LuOBiS2 (P4/nmm) by MACE-MPA-0+D3(BJ) (machine-learned potential) => volume per atom 20.6 Å³ per atom
CoCrO₃ (#155) by PET-OMat-S (machine-learned potential) => G_Hill 117.8 GPa, polycrystalline Young's modulus (Hill) 296.0 GPa, second-order elastic constant C11 350.2 GPa, second-order elastic constant C12 128.5 GPa, second-order elastic constant C13 138.7 GPa, second-order elastic constant C33 309.6 GPa
NbNI (#187) by DFT (PBE) => electronic density of states near the Fermi level (within about 0.2 eV) 0.677 states/eV per atom
cadmium aluminate (#82), at 4 GPa by DFT (r2SCAN) => electron band mass 0.38 m_0
CoNi (#10) by DFT (PBEsol) => volume per atom 10.4 Å³ per atom
SiPdGe (P4/nmm) by PW91 => volume per atom 17.1 Å³ per atom
Ca₂TiSnO₆ (#123) by DFT (PBE) => heat of formation -2.53 eV atom⁻¹
Ag3Li3Sn2 (Pmm2), on the lattice of Ag3Zn3Sn2 by DFT (PBE) (remark: doubtful) => electronic density of states near the Fermi level (within about 0.2 eV) 0.348 states/eV per atom
yttrium tantalate (#109) by SevenNet-0 (machine-learned potential) (remark: without LO-TO splitting) => highest-frequency Γ mode without LO–TO splitting 777 cm^-1 [observed: YTaO4 (C2/c): highest zone-centre phonon 825 cm⁻¹ (powder, Raman at room temperature)]
MgZnO2 (P4/mmm), +1% uniaxial strain along [100] by rigid-ion Morse (force field) => strain energy Es 0.767 meV/atom, uniaxial tensile stress (negative in compression) 2.626 GPa
iridium ditelluride (#12), -1% biaxial strain in the (001) plane by PW91 => volume per atom 24.8 Å³ per atom [observed: unstrained IrTe2 (C2): volume 23.77 Å³/atom (100 K, diffraction)]
ordered Hf₀.₅Zr₀.₅Se₂ (#11) by MACE-MPA-0 (machine-learned potential) => volume per atom 23.6 Å³ per atom
NiAs-type CuSn (P63/mmc) by optB88-vdW => density of states at the Fermi energy 0.324 states/eV per atom, ⟨vF⟩ 11.47 10⁵ m/s
Nb₂TiVSe₈ (#12), +1.5% biaxial strain in the (001) plane, other dimensions held by DFT (PBEsol) => net magnetic moment μ 0.18 Bohr magnetons per atom
copper aluminum oxide (#122), +1.6% biaxial strain in the (001) plane by DFT (PBEsol) => volume per atom 11.0 Å³ per atom [observed: unstrained CuAlO2 (R-3m): volume 10.04 Å³/atom (diffraction)]
La₄FeRu₃Si₄ (#121) by DFT (PBE) => electronic density of states near the Fermi level (within about 0.4 eV) 0.705 states/eV per atom
FeNbS₄ (#10) by rev-vdW-DF2 => net magnetic moment μ 0.16 Bohr magnetons per atom
Pr₂MgSnO₆ (#123), at 5 GPa by PET-OMat-S (machine-learned potential) => volume per atom 12.6 Å³ per atom
HgCdS2 (P3m1) by PBE+D3(BJ) => heat of formation -0.43 eV atom⁻¹
ordered Sn₀.₅Ge₀.₁₂₅Si₀.₃₇₅ (#160), -0.5% biaxial strain in the (0001) plane by DFT (PBEsol) => theoretical electronic band gap 0.00 eV
Au₂AgAl (#187), at 0.5 GPa by DFT (PBE) => volume per atom 20.0 Å³ per atom
ordered Si₀.₆₂₅Ge₀.₃₇₅ (#215) by DFT (PBE) => bulk modulus K 78 GPa
TiWSi₄ (#22) by DFT (PBE) => crystal density 6.860 g cm⁻³, average distance from each atom to its closest neighbor 2.515 Å, lattice parameter a 4.685 Å, unit-cell edge length b 8.305 Å, unit cell dimension c 8.561 Å, avg. NN distance at the W site (10 neighbors) 2.672 Å
NaEuHfWO₆ (#216) by PBEsol+U (remark: doubtful) => electronic density of states near the Fermi level (within about 0.2 eV) 0.201 states/eV per atom, spin polarization around the Fermi energy 1.03 %